Computed values

At the r²SCAN level, Cs2CdSe2O6 (R-3m) shows a ρ_calc of 5.069 g/cm3, a mean nearest-neighbour distance of 2.044 Å, a cell length a of 5.852 Å, a lattice parameter c of 20.95 Å and an avg. NN distance at the Cs site (9 neighbors) of 3.228 Å. When Cs2CdSe2O6 (R-3m) is measured, a = 5.825, c = 20.801 Å (298 K, diffraction). According to GGA-PBEsol, cubic LaNiO3 has an electronic density of states near the Fermi level (within about 0.2 eV) of 0.276 states/eV per atom. According to SevenNet-l3i5 (machine-learned potential), KBrF6 (R-3) has a formation energy per atom of -1.59 eV/atom. According to GGA-PBE, ordered SnSe0.25Te0.75 (R-3m) has a ρ_calc of 6.162 g/cm3, a mean nearest-neighbour distance of 3.143 Å, a cell length a of 4.471 Å, a lattice parameter c of 43.73 Å and an avg. NN distance at the Sn site (6 neighbors) of 3.161 Å.